How well do first-principles methods describe tetragonal LiNH2?

Formation energy: measured: -179.5 kJ/mol, or -0.4651 eV/atom (formation enthalpy, powder, 298.15 K, National Bureau of Standards selected thermochemical value); -179.6 kJ/mol, or -0.4654 eV/atom (formation enthalpy); -182 kJ/mol, or -0.472 eV/atom (formation enthalpy, tetragonal, 298 K) | calculated: PBEsol+SOC -0.56 eV/atom; GGA-PBE -0.501 eV/atom; r²SCAN+rVV10 -0.587 eV/atom; r²SCAN -0.563 eV/atom; GGA-PBEsol -0.577 eV/atom; MACE-MPA-0 (machine-learned potential) -0.602 eV/atom; HSE -0.533 eV/atom; r²SCAN+D4 -0.584 eV/atom
Highest zone-center phonon (calculated without LO-TO splitting): measured: 3324 cm⁻¹ (tetragonal lithium amide, powder, Raman microscopy); 3332 cm⁻¹ (asymmetric N-H stretch); 3310 cm⁻¹ (powder, FT-IR transmission) | calculated: r²SCAN+D4 3511 cm⁻¹; r²SCAN 3508 cm⁻¹; GGA-PBEsol 3385 cm⁻¹
Density: measured: 1.18 g/cm³ (298 K); 1.178 g/cm³ (290.65 K); 1.17 g/cm³; 1.21 g/cm³ | calculated: GGA-PBEsol 1.246 g/cm³; HSE 1.2 g/cm³; r²SCAN+rVV10 1.24 g/cm³; r²SCAN 1.22 g/cm³; GGA-PBE 1.16 g/cm³; r²SCAN+D4 1.24 g/cm³